Relaxed structures from a DFT study of interstitial H in TeO2 (P41212)

They can include metastable forms and reference structures, such as a clean host or a free molecule. Learned potentials proposed many of the starting structures, and made any amorphous part.

A periodic cell (HO32Te16, charge +1), relaxed in r2SCAN with forces of up to 0.33 eV/Å left:
49
Lattice="-9.6885 0 0 0 -9.6885 0 -4.8443 -4.8443 7.7035" pbc="T T T"
Te -4.712 -9.559 0.031
Te -9.548 -4.664 0.027
Te -4.71 -4.685 0.015
O -3.114 -5.997 0.54
O -3.096 -1.12 0.548
O -7.939 -5.98 0.597
O -7.966 -1.094 0.566
H -9.671 -7.711 1.126
O -9.063 -8.452 1.271
O -4.227 -8.39 1.442
O -4.158 -3.55 1.409
O -9.041 -3.517 1.433
Te -2.56 -2.284 1.936
Te -2.63 -7.139 1.957
Te -7.205 -6.978 2.01
Te -7.42 -2.267 1.958
O -10.936 -10.376 2.444
O -10.906 -5.587 2.449
O -6.096 -10.386 2.469
O -6.061 -5.439 2.467
O -3.666 -11.465 3.378
O -8.518 -11.444 3.396
O -8.459 -6.613 3.357
O -3.705 -6.575 3.392
Te -9.847 -9.858 3.884
Te -4.972 -9.869 3.89
Te -9.819 -5.007 3.87
Te -4.939 -4.924 3.945
O -11.46 -8.58 4.385
O -6.574 -8.537 4.379
O -11.442 -3.749 4.38
O -6.587 -3.706 4.4
O -10.389 -11.005 5.283
O -5.504 -10.986 5.308
O -10.313 -6.171 5.264
O -5.514 -6.085 5.303
Te -11.968 -12.283 5.776
Te -7.134 -12.273 5.816
Te -7.168 -7.45 5.787
Te -11.949 -7.418 5.783
O -13.339 -4.284 6.203
O -13.266 -8.983 6.32
O -8.433 -9.03 6.277
O -8.452 -4.148 6.312
O -6.012 -12.89 7.213
O -10.902 -12.841 7.216
O -6.033 -7.961 7.211
O -10.841 -7.947 7.215
Te -14.453 -4.898 7.579

A periodic cell (HO32Te16, charge -1), relaxed in r2SCAN with forces of up to 0.18 eV/Å left:
49
Lattice="-9.6885 0 0 0 -9.6885 0 -4.8443 -4.8443 7.7035" pbc="T T T"
Te -9.561 -4.744 0.011
Te -4.696 -4.695 0.004
O -7.839 -1.291 0.4
O -3.055 -5.965 0.505
O -3.101 -1.077 0.542
O -8.068 -6.042 0.633
O -4.288 -8.339 1.307
O -9.046 -3.581 1.409
O -4.134 -3.549 1.381
Te -2.647 -7.25 1.808
Te -7.398 -2.362 1.871
Te -2.514 -2.22 1.908
Te -7.477 -7.106 2.078
O -5.968 -5.605 2.28
O -6.095 -10.385 2.381
O -9.312 -8.015 2.355
O -10.947 -10.338 2.467
O -10.684 -5.783 2.494
H -9.872 -7.232 2.588
O -8.493 -11.473 3.278
O -3.664 -11.397 3.322
O -3.59 -6.626 3.296
O -8.126 -6.17 3.613
Te -5.029 -9.818 3.809
Te -4.933 -5.051 3.786
Te -9.849 -9.893 3.935
Te -9.802 -4.911 3.911
O -11.54 -3.712 4.149
O -6.705 -8.616 4.34
O -11.407 -8.577 4.412
O -6.544 -3.761 4.376
O -5.473 -6.334 5.046
O -10.482 -11.131 5.238
O -5.506 -10.973 5.208
O -10.351 -6.051 5.32
Te -12.1 -12.396 5.659
Te -7.094 -12.274 5.731
Te -7.087 -7.391 5.743
Te -11.991 -7.443 5.8
O -13.361 -4.408 5.849
O -13.224 -9.058 6.329
O -8.453 -8.996 6.279
O -8.443 -4.166 6.274
O -10.999 -13.046 7.043
O -5.991 -8.022 7.134
O -5.98 -12.717 7.168
O -10.841 -7.959 7.199
Te -9.595 -14.446 7.64
Te -14.206 -14.3 7.61
